With hybrid DFT (HSE06), we obtain for B4PAsBiSb (Pm) a computed band gap of 0.88 eV.
With B1WC, we obtain for PrBr3 (praseodymium bromide) (Cmcm, #63) a largest spin moment on one atom of 1.909 μB.
Calculations on BaLa2Hg4 intermetallic (Immm, #71) with DFT (r2SCAN) (remark: doubtful) yield a lattice constant c of 21.40 Å.
With SevenNet-l3i5 (machine-learned potential), we obtain for Ru3Ni5 intermetallic (Cmmm, #65) a formation energy of 0.12 eV per atom.
Calculations on HfSi4C4Sn (Cm, #8) (-3% biaxial strain in the (001) plane) with PET-MAD-S 1.6 (machine-learned potential) yield an energy relative to the unstrained cell of 25.27 meV/atom and a mean in-plane stress, positive in tension of -9.995 GPa.
When Fe (Fm-3m) is measured, the volume is 11.58 Å³/atom (diffraction). With MACE-MPA-0 (machine-learned potential), we obtain for fcc Fe (Fm-3m) a volume of 10.3 Å³ per atom.
With DFT (r2SCAN), we obtain for SrAgAl3Ga3 intermetallic (P4mm, #99) a volume of 20.3 Å³ per atom.
With MACE-MPA-0 (machine-learned potential), we obtain for CaMnCl5 (calcium manganese chloride) (C2/c, #15) a lowest optical phonon at the zone centre (negative if imaginary) of -48.82 cm⁻¹.
With MACE-MPA-0 (machine-learned potential), we obtain for In4NPSb2 (R3m) (+3% biaxial strain in the (0001) plane, other dimensions held) an energy relative to the unstrained cell of 16.44 meV/atom and a mean in-plane stress, positive in tension of 2.954 GPa.
With DFT (PBEsol), we obtain for YRh2GaPb intermetallic (P4/nmm, #129) a density of states within about 0.2 eV of the Fermi level of 0.644 states/eV per atom.
With DFT (LDA), we obtain for Sn2GeCdSe4 (Pm, #6) (remark: doubtful: it includes the strain energy of another functional's geometry) a formation energy of -0.35 eV per atom.
Calculations on CsAuBr2I (I4/mmm, #139) with DFT (r2SCAN) yield a formation energy of -1.09 eV per atom.
Calculations on C26H16Se2 (P2/c, #13) with rVV10 yield a bulk modulus of 13 GPa.
Calculations on NiPtO4 (nickel platinum oxide) (P-3m1, #164) (-1% uniaxial strain along [0001]) with TM (remark: doubtful: the gap is so narrow that the bands may be inverted) yield an electron effective mass of 1.15 electron masses.
Calculations on Ni3Ag3Sn2 intermetallic (P4mm, #99) (-3.6% biaxial strain in the (001) plane) with DFT (r2SCAN) (remark: doubtful) yield an energy relative to the unstrained cell of 3.362 meV/atom.
Calculations on Zr2InN (P63/mmc) (-0.8% biaxial strain in the (0001) plane) with SevenNet-0 (machine-learned potential) yield a volume of 17.7 Å³ per atom.
With PBEsol+DMFT, we obtain for Co2Pt3 intermetallic (C2/m, #12) (on the lattice of Co2Ni3) a largest lasting moment of a d shell in the paramagnet of 0.434 μB, a largest instantaneous moment of a d shell of 1.459 μB and a mass enhancement of the quasiparticles of 1.451.
With MACE-MPA-0 (machine-learned potential), we obtain for V4Co intermetallic (Fmmm, #69) (at 12 GPa) a bulk modulus of 245 GPa.
Calculations on Cd5ZnS2Te4 (Cm, #8) with hybrid DFT (HSE06) yield a computed band gap of 1.39 eV.
Calculations on Mg2V2O7 (magnesium vanadium oxide) (C2/m, #12) with DFT (PBEsol) yield a transverse speed of sound in a polycrystal of 3.667 km/s and an elastic Debye temperature of 534.1 K.
With DFT (LDA), we obtain for V3In intermetallic (P6_3/mmc, #194) (remark: without LO-TO splitting) a highest zone-center phonon of 286 cm⁻¹.
Measurements on unstrained C (graphite, P63/mmc) find a refractive index of 2.5 (at 589 nm). With mTASK, we obtain for 2H graphite (C) (+1.5% uniaxial strain along [1-100], other dimensions held) a reflectance at 589 nm of 25.71 %, a refractive index at 589 nm of 2.358, an extinction coefficient at 589 nm of 1.192, a refractive index at 193 nm of 0.789 and an extinction coefficient at 193 nm of 0.974.
With hybrid DFT (HSE06), we obtain for K2HgSnSe4 (potassium mercury tin selenide) (I-42m, #121) a computed smallest direct gap of 2.469 eV and a hole mass (harmonic mean over directions) of 0.968 m_e.
With DFT (PBEsol), we obtain for CmPt2 (Fd-3m, #227) (at 12 GPa) a lattice constant a of 7.484 Å, a density of 20.19 g/cm³, a mean distance to the nearest neighbour of 2.798 Å, a shortest distance from Cm to its first shell of neighbours of 3.103 Å, a longest distance from Cm to its first shell of neighbours of 3.241 Å and a change in volume of -5.587 %.